Computed values

In experiments on unstrained YPO4 (I41/amd), the optical gap is 8.55 eV (powder, 7 K, exciton peak in VUV luminescence excitation spectrum). Calculations on YPO$_4$ (space group I4$_1$/amd, #141) (at the lattice parameters of YAsO$_4$) with HSE06@PBE yield a theoretical direct band gap of 6.992 eV.

As measured, Sr2MgWO6 (I4/m) has an optical gap of 3.6 eV (onset of absorption, approximate). Calculations on tetragonal Sr$_2$MgWO$_6$ with r2SCAN meta-GGA yield a theoretical direct band gap of 3.323 eV.

Calculations on MgPbO2 (space group Amm2) (-1.5% biaxial strain in the (010) plane) with DFT (PBE) yield a theoretical direct band gap of 1.110 eV.

Calculations on ordered Hf$_{0.25}$Zr$_{0.75}$O$_2$ (space group Amm2, #38) (under 15 GPa) with mBJ yield a theoretical direct band gap of 5.307 eV.

With GW (G0W0 from PBE), we obtain for HfSiC$_2$ (space group R3m, #160) a theoretical direct band gap of 1.685 eV.

In experiments on unstrained ZnS (4H, P63mc), the band gap is 3.85 eV. With HSE06@PBE, we obtain for 4H-ZnS (+1.5% equibiaxial strain in (0001), other strain components zero) a theoretical direct band gap of 3.442 eV.

With DFT (PBEsol), we obtain for ordered Ge$_{0.2}$Si$_{0.8}$ (space group R3m, #160) (-2.25% axial strain in the [11-20] direction) (remark: doubtful: the gap is so narrow that the bands may be crossed or inverted) a theoretical direct band gap of 1.165 eV.

With HSE06@PBE, we obtain for YSi$_2$TaO$_8$ (space group I-4m2, #119) (-1% axial strain in the [100] direction) a theoretical direct band gap of 5.563 eV.

As measured, GaAlO3 (alloy, R-3c) has a band gap of 6.45 eV (film, XPS energy-loss onset). Calculations on GaAlO3 (space group R32) (+3.6% uniaxial strain along [0001]) with GLLB-SC yield a theoretical direct band gap of 6.021 eV.

With DFT-LDA, we obtain for Pb$_7$S$_5$Te$_2$ (space group C2/m, #12) (-0.75% axial strain in the [010] direction) a theoretical direct band gap of 0.220 eV.

Calculations on La$_2$ReO$_5$ (space group P4/n, #85) with DFT (PBE) yield a theoretical direct band gap of 0.847 eV.

Calculations on Ga$_2$AlAs$_3$ (space group P3m1, #156) ((0001) plane strained biaxially by +1.5%) with PBE0 yield a theoretical direct band gap of 1.830 eV.